Calculated properties

1. AlIn2GaAs4 (P-42m), +0.8% uniaxial strain along [001]: GGA-PBEsol cell volume per atom 25 Å³/atom
2. cubic CeO2: r²SCAN static dielectric constant ε0 28 [measured: static permittivity 26 (bulk)]
3. Zn2SeTe (P2/m), on the lattice of Mn2SeTe: vdW-DF-cx (remark: doubtful) mean density of states in a window of roughly ±0.4 eV centred on EF 0.343 states/eV per atom
4. Au1 In2 Sn2 (C2/m): GGA-PBE lattice parameter a 11.97 angstrom, unit-cell edge length b 3.367 angstrom, length of lattice vector c 8.614 angstrom, mass density 8.589 g cm⁻³, ⟨dNN⟩ 3.003 angstrom, lattice angle β of the conventional cell 132.3 deg
5. Zr4Co2B (Fd-3m): GGA-PBE heat of formation -0.3 eV atom⁻¹
6. Al3 As4 In1 (P-4m2), on the lattice of GaAl3As4: PET-OMAD-S (machine-learned potential) lowest q = 0 optical phonon frequency ν_opt (minus sign if imaginary) 45.03 cm⁻¹
7. As2 B1 Ga5 N4 (P3m1): GGA-PBEsol cell volume per atom 13 Å³/atom
8. O6 Sn1 Sr2 Zr1 (I4/m): RPBE (remark: doubtful: it includes the strain energy of another functional's geometry) heat of formation -2.7 eV atom⁻¹
9. Ge5SiP6, sheet: GGA-PBE valence band maximum below the vacuum level 5.6 eV
10. Sr2InVO6 (Fm-3m), on the lattice of Sr2InTaO6: r²SCAN CBM effective mass 2.36 m_0
11. half-Heusler ErPtBi: revPBE mean density of states in a window of roughly ±0.2 eV centred on EF 5.903 states/eV per atom, mean Fermi speed 0.399 10⁵ m/s, spin polarisation near the Fermi level -94.06 %, largest local spin magnetic moment μ_spin 2.544 μB
12. pyrochlore In2Ge2O7: PBE+SOC cell volume per atom 11 Å³/atom [measured: In2Ge2O7 (C2/m): volume 12.54 Å³/atom (diffraction)]
13. eskolaite (Cr2O3), -2.25% uniaxial strain along [0001]: GGA-PBEsol cell volume per atom 9 Å³/atom [measured: unstrained Cr2O3 (R-3c): volume 9.64 Å³/atom (diffraction)]
14. beta-FeSe (P4/nmm): rVV10 (remark: doubtful: the cells may be in different spin or electronic states, so their differences needn't come from the stated change) lattice parameter a 3.692 angstrom, length of lattice vector c 5.518 angstrom, mass density 5.954 g cm⁻³, ⟨dNN⟩ 2.323 angstrom [measured: a = 3.765 Å (bulk, in-plane), density 6.7 g/cm³ (300 K)]
15. In1 O7 Sc1 Si2 (C2/c): GGA-PBE heat of formation -2.6 eV atom⁻¹
16. Cu1 S2 Sc1 (P3m1), at 3 GPa: GGA-PBE (remark: without LO-TO splitting) highest phonon wavenumber at q = 0 (without LO–TO splitting) 373 cm⁻¹